Formula & Space group & System & observed & Theory & Remark & Result \\
\hline
HgZnCdSe3 & Cc & +2% uniaxial strain along [010] & - & r2SCAN & without LO-TO splitting & top zone-centre optical mode 204 cm-1 \\
MgPbSSe & R3m & - & - & PET-MAD-S 1.6 (machine-learned potential) & - & mean atomic volume 23.4 Å³/atom \\
ordered Mg$_{2}$Ta$_{0.5}$Nb$_{0.5}$N$_{3}$ & Cm & (100) in-plane biaxial strain of +0.8% & - & HSE06 & - & computed energy band gap 3.85 eV \\
C54 TiSi2 & Fddd & +2% biaxial strain in the (010) plane & unstrained TiSi2 (Fddd): band gap = 0 eV (a metal, no gap) & HISS & - & computed energy band gap 0.00 eV \\